Within r2SCAN+rVV10, RbKSn2Br6 [R3] is found to have a number of electrons in occupied 5p states per Sn atom of 1.5, a number of electrons in occupied 4p states per Br atom of 5.5 and a bromine 4p band centre (filled states only, valence band top at zero) of -2.52 eV.
triclinic Na$_{2}$HP$_{3}$O$_{9}$ [P-1] was studied in r²SCAN, where its V/N equals 11.9 Å³ per atom. When it is measured, the volume is 12.55 Å³/atom (diffraction).
rhombohedral Am$_{4}$ZrO$_{10}$ [R-3m] was studied in r²SCAN, where its first-neighbor distance r(Zr–O) equals 2.17 angstrom and its first-neighbor distance r(Am–O) equals 2.31 angstrom.
Within r2SCAN with spin–orbit coupling, BaSi2-type strontium digermanide is found to have a SOC-induced valence-band spin splitting of 0.00 meV, a valence-band spin-splitting coefficient α of 0.00 eV Å, a conduction-band spin splitting of 0.00 meV and a conduction-band spin-splitting constant α of 0.00 eV Å.
Within r²SCAN, laurionite (lead hydroxychloride) is found to have a number of electrons in occupied 1s states per H atom of 0.3, a hydrogen 1s band centre (filled states only, valence band top at zero) of -5.67 eV, a number of electrons in occupied 3p states per Cl atom of 5.5 and a chlorine 3p band centre (filled states only, valence band top at zero) of -1.52 eV.
rhombohedral Li$_{8}$InO$_{6}$ [R-3] was studied in r²SCAN, where its principal component of the electric field gradient at the indium site equals -1.87 ×10²¹ V/m², its In quadrupolar asymmetry parameter η$_{Q}$ equals 0.00, its modulus of the indium nuclear quadrupole coupling e²Qq/h equals 35.0 MHz, its highest NQR transition frequency for In equals 5.83 MHz, its principal component of the electric field gradient at the oxygen site equals 5.62 ×10²¹ V/m² and its O quadrupolar asymmetry parameter η$_{Q}$ equals 0.21.
Ni2CuAl3 [P4/mmm] was studied in r²SCAN, where its modulus of the copper nuclear quadrupole coupling e²Qq/h equals 3.57 MHz and its highest NQR transition frequency for Cu equals 1.79 MHz.
Within r²SCAN, hexagonal Ce$_{2}$Ni$_{7}$ [P6$_{3}$/mmc] is found to have an average net Bader charge per Ce atom of 1.28 e and an average net Bader charge per Ni atom of -0.36 e.
TlCuGa2Br8 [P-3] was studied in r2SCAN+rVV10 shifted to the HSE06 gap, where its n$_{o}$(589 nm) equals 2.06 and its n$_{c}$(589 nm) equals 2.05.
Within r²SCAN, Ti3Fe2Ni [P4/mmm] is found to have a Ti 3d projected DOS at the Fermi level (states/eV per Ti atom) of 0.56, a Fe 3d projected DOS at the Fermi level (states/eV per Fe atom) of 0.37 and a Ni 3d projected DOS at the Fermi level (states/eV per Ni atom) of 0.52.
Ca3Zn2Ge4 [C2/m] was studied in r²SCAN, where its second-order elastic constant C$_{44}$ equals 36.8 GPa, its second-order elastic constant C$_{55}$ equals 35.1 GPa, its second-order elastic constant C$_{66}$ equals 56.5 GPa, its second-order elastic constant C$_{15}$ equals 4.5 GPa, its second-order elastic constant C$_{25}$ equals -4.7 GPa and its second-order elastic constant C$_{35}$ equals -4.1 GPa.
tetragonal Sr$_{4}$GeTe$_{5}$ [I4] was studied in r2SCAN+rVV10, where its electron eff. mass (ab plane) equals 0.49 m_e and its electron effective mass m$_{e}$* along the c direction equals 0.35 m_e.
Within r²SCAN, orthorhombic Sc$_{6}$IrPd$_{5}$ [Cmmm] is found to have a number of electrons in occupied 3d states per Sc atom of 1.8, a scandium 3d band centre (filled states only, Fermi level at zero) of -2.60 eV, a number of electrons in occupied 5d states per Ir atom of 8.1, an iridium 5d band centre (filled states only, Fermi level at zero) of -3.04 eV, a number of electrons in occupied 4d states per Pd atom of 9.3 and a palladium 4d band centre (filled states only, Fermi level at zero) of -3.72 eV.
monoclinic LuHfF$_{7}$ [P2$_{1}$] was studied in r²SCAN, where its number of electrons in occupied 5d states per Lu atom equals 0.9, its lutetium 5d band centre (filled states only, valence band top at zero) equals -2.89 eV, its number of electrons in occupied 4f states per Lu atom equals 14, its lutetium 4f band centre (filled states only, valence band top at zero) equals -0.28 eV, its number of electrons in occupied 5d states per Hf atom equals 1.4 and its hafnium 5d band centre (filled states only, valence band top at zero) equals -3.24 eV.
cubic TaNi$_{4}$Cu [F-43m] was studied in r²SCAN, where its C$_{abs}$/V of a small sphere in water (400–700 nm) equals 13 μm²/μm³ and its C$_{abs}$/V of a small sphere in water (700–1350 nm) equals 3.3 μm²/μm³.
Within r²SCAN, rhombohedral AgZr$_{3}$S$_{6}$ [R-3] is found to have an incompressibility of 48 GPa.
Within r²SCAN, BaIn2Ge2 [P-3m1] (remark: metallic, and in good metals electrons carry most of the heat) is found to have a Pugh's ratio B/G of 1.69, a P-wave velocity V$_{P}$ of 3.73 km/s, a shear-wave speed c$_{s}$ of 2.14 km/s, a mean sound speed of 2.38 km/s, a θ$_{D}$ of 232 K and a minimum lattice contribution to the thermal conductivity of 0.48 W/mK.
rhombohedral Fe$_{6}$IrGe [R-3m] was studied in r²SCAN, where its average net Bader charge per Fe atom equals 0.27 e, its average net Bader charge per Ir atom equals -1.22 e and its average net Bader charge per Ge atom equals -0.41 e.
Within r2SCAN+rVV10, triclinic C$_{26}$H$_{14}$F$_{4}$I$_{2}$N$_{6}$ [P-1] is found to have an incompressibility of 12 GPa.
Within r2SCAN+rVV10 shifted to the HSE06 gap, orthorhombic ordered Sn$_{0.5}$Ge$_{0.5}$S [Pmn2$_{1}$] is found to have an index of refraction for a-polarized light (589 nm) of 4.52, an index of refraction along b at a wavelength of 589 nm of 4.34 and a n$_{c}$(589 nm) of 3.93.
orthorhombic Zr$_{3}$Co [Cmcm] was studied in r²SCAN, where its imaginary part of the interband dielectric function at 3 eV equals 17 and its imaginary part of the interband dielectric function at 5 eV equals 9.7.
Sr2Sb2Te [I4/mmm] was studied in r2SCAN+rVV10, where its imaginary part of the interband dielectric function at 3 eV equals 3.9 and its imaginary part of the interband dielectric function at 5 eV equals 10.
Within r2SCAN+rVV10, triclinic C$_{10}$H$_{9}$Cl$_{2}$NO$_{3}$ [P-1] is found to have a mean Bader basin volume V$_{Bader}$ of C of 9.5 Å³, a mean Bader basin volume V$_{Bader}$ of H of 6.2 Å³, a mean Bader basin volume V$_{Bader}$ of O of 15.0 Å³, a mean Bader basin volume V$_{Bader}$ of N of 6.9 Å³ and a mean Bader basin volume V$_{Bader}$ of Cl of 28.6 Å³.
Sc2Rh5Ge [Pbam] was studied in r²SCAN, where its number of electrons in occupied 4p states per Ge atom equals 2.8 and its germanium 4p band centre (filled states only, Fermi level at zero) equals -3.96 eV.
Within r²SCAN, Rb5(HF2)F4·2H2O [Pccn] is found to have a number of electrons in occupied 2p states per F atom of 5.8 and a fluorine 2p band centre (filled states only, valence band top at zero) of -1.05 eV.
monoclinic K$_{2}$Bi$_{8}$S$_{13}$ [C2/m] was studied in r2SCAN+rVV10, where its mean Bader basin volume V$_{Bader}$ of K equals 21.5 Å³, its mean Bader basin volume V$_{Bader}$ of Bi equals 22.4 Å³ and its mean Bader basin volume V$_{Bader}$ of S equals 29.8 Å³.
monoclinic Co$_{2}$Ni$_{4}$Zn [C2/m] was studied in r²SCAN (remark: metallic, and in good metals electrons carry most of the heat), where its Pugh's ratio B/G equals 2.27, its P-wave velocity V$_{P}$ equals 5.92 km/s, its shear-wave speed c$_{s}$ equals 3.12 km/s, its mean sound speed equals 3.49 km/s, its θ$_{D}$ equals 469 K and its minimum lattice contribution to the thermal conductivity equals 1.4 W/mK.
cubic Mg$_{6}$MnO$_{8}$ [Fm-3m] was studied in r2SCAN+U, where its Pugh's ratio B/G equals 1.33, its P-wave velocity V$_{P}$ equals 9.04 km/s, its shear-wave speed c$_{s}$ equals 5.54 km/s, its mean sound speed equals 6.12 km/s, its θ$_{D}$ equals 852 K and its minimum lattice contribution to the thermal conductivity equals 2.5 W/mK.
tetragonal Sr$_{2}$AgO$_{2}$F$_{2}$ [I4/mmm] was studied in r²SCAN, where its imaginary part of the interband dielectric function at 0.5 eV equals 0.00, its imaginary part of the interband dielectric function at 0.75 eV equals 0.00, its imaginary part of the interband dielectric function at 1 eV equals 0.00, its imaginary part of the interband dielectric function at 1.25 eV equals 0.01, its imaginary part of the interband dielectric function at 1.5 eV equals 0.10 and its imaginary part of the interband dielectric function at 2 eV equals 0.12.
orthorhombic MnZnGa [Cmcm] was studied in r²SCAN, where its ΔH$_{f}$ equals -0.09 eV atom⁻¹.
Within r2SCAN+rVV10 shifted to the HSE06 gap, tetragonal NaLiPo [P4/nmm] is found to have a n$_{o}$(589 nm) of 2.77 and a n$_{c}$(589 nm) of 2.71.
Within r²SCAN, orthorhombic U$_{2}$In$_{3}$Sn$_{3}$ [Pmmm] is found to have a minimum In–In interatomic distance of 3.23 angstrom, a first-neighbor distance r(U–Sn) of 3.24 angstrom and a first-neighbor distance r(In–Sn) of 3.27 angstrom.